Calculations on IrSbS [Pca21] with HSE06 yield a calculated smallest direct gap of 2.34 eV and a calculated fundamental gap including spin–orbit effects of 1.80 eV. With HSE06, we obtain for KScSe₂ [R-3m] a calculated smallest direct gap of 3.11 eV. Calculations on orthorhombic GeSe with HSE06 yield a calculated smallest direct gap of 1.42 eV and a calculated fundamental gap including spin–orbit effects of 1.11 eV. As measured, it has a smallest direct gap of 1.15 eV (single crystal, room-temperature absorption) and a band gap of 1.1 eV (orthorhombic, indirect). Calculations on CuGaMg₂S₄ [I-42m] with HSE06 yield a calculated smallest direct gap of 3.00 eV. With HSE06, we obtain for O₄Rb₅Y [Pmmn] a calculated smallest direct gap of 3.11 eV. Calculations on Cu2HgGeSe2S2 [C2] with HSE06 yield a calculated smallest direct gap of 0.76 eV and a calculated fundamental gap including spin–orbit effects of 0.74 eV. Calculations on As₄Si₂Sr₃ [C2/c] with HSE06 yield a calculated smallest direct gap of 1.54 eV. Calculations on ZnC₄O₄N₆H₁₀Cl₂ [P2₁/c] with HSE06+D3 yield a calculated smallest direct gap of 6.39 eV, a mass per unit volume of 2.07 g/cc and an energy above the lowest-energy combination of other phases of 21 meV/atom. Calculations on Mg4ZnO5 [R-3m] with HSE06 yield a calculated smallest direct gap of 5.32 eV, a mass per unit volume of 4.30 g/cc and an energy above the lowest-energy combination of other phases of 26 meV/atom. Calculations on HoO₄Ta [C2/c] with HSE06 (remark: 4f levels left out) yield a calculated smallest direct gap of 5.91 eV and a calculated fundamental gap including spin–orbit effects of 5.71 eV. Calculations on CdO₆Pb₂Te [C2/c] with HSE06 yield a calculated smallest direct gap of 3.76 eV and a calculated fundamental gap including spin–orbit effects of 3.18 eV. With HSE06, we obtain for In₂Rb₄S₅ [P-1] a calculated smallest direct gap of 3.15 eV. Calculations on Cd2OS [Pna21] with HSE06 yield a calculated smallest direct gap of 1.65 eV. With HSE06, we obtain for GaHgSbTe [R3m] a calculated smallest direct gap of 0.14 eV and a calculated fundamental gap including spin–orbit effects of 0.00 eV. Calculations on CuNbO3F [P-1] with HSE06 yield a calculated smallest direct gap of 4.20 eV. Calculations on NbVO4 [Pbcn] with HSE06 yield a calculated smallest direct gap of 1.93 eV, a mass per unit volume of 5.38 g/cc and an energy above the lowest-energy combination of other phases of 54 meV/atom. With HSE06, we obtain for Cl₆IrNi [P-31c] a calculated smallest direct gap of 0.63 eV. Calculations on CaGa₄O₇ [C2/c] with HSE06 yield a calculated smallest direct gap of 4.45 eV, a calculated fundamental gap including spin–orbit effects of 4.45 eV, a mass per unit volume of 4.38 g/cc and an energy above the lowest-energy combination of other phases of -21 meV/atom. Calculations on Ga₂₀La₁₁O₄₈Sc [F222] with HSE06 yield a calculated smallest direct gap of 4.83 eV, a calculated fundamental gap including spin–orbit effects of 4.82 eV, a mass per unit volume of 6.20 g/cc and an energy above the lowest-energy combination of other phases of 14 meV/atom. With HSE06, we obtain for cotunnite-type Cl₂Sn [Pnma] a calculated smallest direct gap of 4.17 eV and a calculated fundamental gap including spin–orbit effects of 3.86 eV. In the lab, Cl2Sn (Pnma) shows a band gap of 3.9 eV (300 K, diffuse reflectance). Calculations on CuP₂Se₆V [P1] with HSE06 yield a calculated smallest direct gap of 1.59 eV. With HSE06, we obtain for N2O4 [P21/c] a calculated smallest direct gap of 4.28 eV. Calculations on BiCs₃ [Fm-3m] with HSE06 yield a calculated smallest direct gap of 1.39 eV and a calculated fundamental gap including spin–orbit effects of 0.52 eV. As measured, it has a band gap of 0.55 eV (β). Calculations on Cd₂O₄Ti [Fd-3m] with HSE06 yield a calculated smallest direct gap of 3.93 eV.